Computed values

formula, space group, theory, result, lab value
Ag₂AlY₃, P4/mmm, r²SCAN, DOS within ~0.4 eV of EF 0.618 states/eV per atom, -
AgAlS2, C2, HSE, calculated band-gap energy 2.62 eV, "AgAlS2 (I-42d): band gap 3.13 eV (single crystal, room-temperature gap)"